First-principles data

Compound  Symmetry  Case  Theory  Cell volume per atom [Å3/atom]  lab value
Hf2LaO7Sc  C2/c  C2-type order, 33% pairs of dissimilar atoms  PBEsol  15.9  -
ordered Ta1.5Nb0.5O5  Amm2  at 4.5 GPa  PET-MAD-S 1.6 (machine-learned potential)  16.3  -
ordered Cd0.75Hg0.25Se  P-43m  -  LDA  27.7  -
InN4Y3  I4/mmm  -  PET-OMAD-S (machine-learned potential)  13.9  -
ordered Ga0.5Al0.5Ru  Fm-3m  -  LDA  13.1  -
AsNaZn  P4/nmm  -  r²SCAN  20.2  -
MoN2Ti  P-6m2  at 3 GPa  PBE  9.8  -
Cr7LiO12  Im-3  -  PBE+U  10.2  -
lanthanum scandium oxide  P63/mmc  +1% axial strain in the [0001] direction  PBEsol  14.8  unstrained LaScO3 (Pnma): volume 13.31 Å³/atom (diffraction)
hafnium(IV) chloride  P2/c  +1% axial strain in the [100] direction  PET-MAD-S 1.6+D3(BJ) (machine-learned potential)  27.3  unstrained HfCl4 (P2/c): volume 27.35 Å³/atom (diffraction)
δ-niobium(III) nitride  -  -  PBE  10.7  volume 10.57 Å³/atom (diffraction)
A15 trivanadium silicide  Pm-3n  +1% biaxial strain parallel to (001)  PBEsol  12.7  unstrained V3Si (Pm-3n): volume 13.03 Å³/atom (diffraction)
rhombohedral elemental antimony  R-3m  -  LDA  29.7  volume 30.21 Å³/atom (299 K, diffraction)
Cu7InO4  C2/m  +1.5% biaxial strain parallel to (001)  MACE-MPA-0 (machine-learned potential)  14.5  -
AuInSn3  Cc  -0.5% axial strain in the [001] direction  r²SCAN  25.2  -
ordered Ta5Ge1.5Si1.5  Fmm2  +1% axial strain in the [100] direction  r²SCAN  16.3  -